DFT results

compound	symmetry	case	method	remark	result	experiment
CoCuAl2 intermetallic	Pmn21	(100) slab, 8.3 Å thick	DFT-PBE	-	density of electronic states g(E) within roughly 0.2 eV on either side of the Fermi level 0.381 states/eV per atom	-
CoAl	P213	-	DFT-PBE	doubtful: the average over energy may be far from the value at the Fermi level itself, and can even change the other way	density of electronic states g(E) within roughly 0.4 eV on either side of the Fermi level 0.921 states/eV per atom	-
alpha-Ga2O3	R-3c	-	DFT (LDA)	doubtful: it includes the strain energy of another functional's geometry	formation energy per atom -2.21 eV atom⁻¹	Ga2O3 (C2/m): formation enthalpy -1090 kJ/mol
In2Si25C27	Imm2	pair in the close arrangement	DFT-PBEsol	-	defect–defect interaction energy (negative if attractive) -0.336 eV	-
Al2PAs	P3m1	neutral Al vacancy (site 5 of 6), 48-atom cell, from the pure elements	DFT-r2SCAN	-	formation energy 5.08 eV	-
hexagonal GeO2	-	-	HSE06@PBE	-	calculated max. energy gap near EF 5.045 eV; calculated energy gap between occupied and unoccupied states 5.045 eV	band gap 6.6 eV (hexagonal, quartz type)
Mg2NiZnSn2 intermetallic	R3m	(11-20) slab, 4.4 Å thick	DFT-PBEsol	-	surface energy 0.93 J/m²	-
SnAlInGeO6	R3	-	DFT (LDA)	-	CBM effective mass 0.98 m_0	-
Si3N4	-	(0001)-oriented slab, thickness t ≈ 7 Å	DFT-PBEsol	-	ionization potential (IP) 5.81 eV	-
beta-tin Si	-	-	RPBE	-	density of electronic states g(E) within roughly 0.2 eV on either side of the Fermi level 0.364 states/eV per atom; average Fermi velocity 12.43 10⁵ m/s	-
rock-salt TaC	Fm-3m	(001) surface, 8.9 Å film	CHGNet 0.3.0 (machine-learned potential)	-	surface energy 0.64 J/m²	TaC (phase not stated): mean surface energy 1.29 J/m² (1373 K)
YTi2AlN4 (yttrium titanium aluminum nitride)	P-42m	-	DFT-PBEsol	-	density 4.337 g cm⁻³; average nearest-neighbor distance 1.989 Å; lattice parameter a 4.679 Å; c-axis length 4.681 Å; Y–neighbour distance averaged over the 4 closest atoms 2.212 Å; Ti–neighbour distance averaged over the 4 closest atoms 1.986 Å	-
rocksalt ZrN	Fm-3m	(110) slab, 9.8 Å thick	DFT-PBE	-	WF 2.77 eV	ZrN (Fm-3m): work function 3.9 eV
barium monoferrite (BaFe2S4)	-	neutral Fe interstitial, 28 atoms per supercell	DFT-PBE	-	net spin magnetic moment per cell 2 μ_B; maximum local spin moment 2.622 μ_B	-
Ta2NbGe6 (tantalum niobium germanide)	C222	(001) slab, 20.5 Å thick	DFT-PBE	-	calculated electronic band gap 0.00 eV	-
MnS (manganese sulfide)	R-3m	neutral interstitial O, manganese-rich, 28 atoms/cell	DFT-PBEsol	-	formation energy -0.87 eV	-
ZnSnO3 (zinc tin oxide)	C2/m	-	DFT-PBEsol	-	lattice parameter a 12.21 Å; cell length b 3.225 Å; c-axis length 6.804 Å; density 6.030 g cm⁻³; average nearest-neighbor distance 1.974 Å; lattice parameter β (conventional cell) 107.5 degrees	-
TiSn3O8 (titanium tin oxide)	Cmmm	neutral interstitial H, 24 atoms per supercell	DFT-PBEsol	-	largest displacement of a host atom 0.334 Å	-
WMoS3Se	-	two-dimensional (2D) nanosheet	DFT-HSE06	doubtful	ionization potential (IP) 6.26 eV	-
W2S3Te	Pmc21	sheet, 2 layers	r2SCAN+rVV10	-	calculated electronic band gap 0.74 eV	-
Nb2AsP	Imm2	(010) surface, 6.8 Å film	WC	doubtful: it includes the strain energy of another functional's geometry	surface energy 2.69 J/m²	-
beta-InGaO3	-	-	DFT-PBEsol	-	calculated minimum direct band gap 1.641 eV	band gap 3.3 eV (β-Ga2O3 type, approximate)
InHF2	P4/mmm	Sn incorporated on the In sublattice, 1-in-8 replacement	MACE-MPA-0 (machine-learned potential)	doubtful: it relaxed to a cell whose proportions differ from the given one's by over 8%	ΔE_sub -2.57 eV	-
Ta2Pt2S5ClSe2	P3m1	dopants far apart	SevenNet-l3i5 (machine-learned potential)	doubtful: it includes the strain energy of another functional's geometry	defect–defect interaction energy (negative if attractive) -0.187 eV	-
Zn3SSe2	P3m1	(11-20) slab, 4.0 Å thick	DFT (LDA)	-	ionization potential (IP) 6.28 eV	-
Ta2PdSe6 (tantalum palladium selenide)	C2/m	two-dimensional (2D) nanosheet, 2-layer-thick film	PBE+D3(BJ)	-	average nearest-neighbor distance 2.535 Å; thickness excluding van der Waals radii 9.998 Å; average spacing between adjacent layers 6.085 Å	-
HfTiO4	C2/m	-	DFT-PBE	doubtful: it includes the strain energy of another functional's geometry	formation energy per atom -3.30 eV atom⁻¹	HfTiO4 (orthorhombic alpha-PbO2 type, disordered, Pbcn): formation enthalpy -2034 kJ/mol, or -3.513 eV/atom (powder, 298 K, oxide-melt solution calorimetry with tabulated oxide enthalpies)
Ga3PAs2	P3m1	neutral vacant As site (site 2 of 2), 24-atom supercell under +0.5% (0001) biaxial strain ({111} of the parent cubic lattice), pure-element chemical potentials	PET-OMat-S+D3(BJ) (machine-learned potential)	-	formation energy 3.02 eV	-
Th2S3-type Ti2O3	Pnma	(100) slab, 3.9 Å thick	DFT-PBE	-	average nearest-neighbor distance 1.955 Å; z_max − z_min of the slab's atomic positions 3.809 Å; minimum interatomic distance 1.858 Å	-
TiTa3Nb2N6 (titanium tantalum niobium nitride)	Pm	neutral vacant Nb site (site 1 of 2), 24 atoms per supercell	DFT-PBE	doubtful: the average over energy may be far from the value at the Fermi level itself, and can even change the other way	density of electronic states g(E) within roughly 0.4 eV on either side of the Fermi level 0.310 states/eV per atom	-
ZrTiSi4	P21/m	-	DFT-PBEsol	-	density of electronic states g(E) within roughly 0.4 eV on either side of the Fermi level 0.278 states/eV per atom	-
Si2N2O	Cmc21	neutral vacant Si site, supercell size: 30 atoms, reference: pure elements	PET-OMat-S (machine-learned potential)	-	formation energy 12.73 eV	-